Calculated properties

La2PdSb2 [P63/mmc], at 1.5 GPa / vdW-DF-cx / theoretical band-gap energy 0.00 eV
Cd2SnGeS6 [R3] / HSE06+D3(BJ) / theoretical band-gap energy 1.24 eV
Al4AsSb3 [I-42m] / evGW0@r²SCAN / theoretical band-gap energy 1.81 eV
Y2CoCu [P4/mmm] / DFT-PBEsol (remark: not the ground state) / theoretical band-gap energy 0.00 eV
V2CrN [P63/mmc] / DFT-PBEsol / theoretical band-gap energy 0.00 eV
Ce3Te4 [I-43d] / DFT-HSE06 / theoretical band-gap energy 0.00 eV
NiHgC6N6 [Fm-3m] / SG4 / theoretical band-gap energy 2.75 eV
Na2La2SbCl5 [I4/mmm], at 0.5 GPa / GW (G0W0@r²SCAN) / theoretical band-gap energy 0.50 eV
Ir2ZnAl [Fm-3m] / WC / theoretical band-gap energy 0.00 eV
KLiTlAs [R3m] / MN12-SX / theoretical band-gap energy 0.98 eV
MgCdZnSe3 [Imm2] / HLE17 / theoretical band-gap energy 2.31 eV
TiVMo2O6 [R3], +1% uniaxial strain along [0001] / DFT-PBEsol (remark: doubtful) / theoretical band-gap energy 0.00 eV
Ta2O5 (tantalum(V) oxide) [Pmma] / revTPSS / theoretical band-gap energy 2.06 eV; vs lab value: Ta2O5 (phase not stated): band gap = 3.85 eV (crystalline)
HfSnS2Te2 [P-3m1] / DFT (LDA) / theoretical band-gap energy 0.00 eV
CaIrO3 (calcium iridate) [P6_322], +0.5% biaxial strain in the (0001) plane / DFT-HSE06 / theoretical band-gap energy 0.00 eV; vs lab value: unstrained CaIrO3 (post-perovskite, Cmcm): band gap = 0.34 eV (resistivity)
In2SbAs [P-4m2], +0.5% uniaxial strain along [110] / DFT (LDA) / theoretical band-gap energy 0.00 eV; vs lab value: InAs0.50Sb0.50 (alloy, zinc blende, F-43m): band gap = 0.11 eV (film, 5 K, magneto-infrared transmission)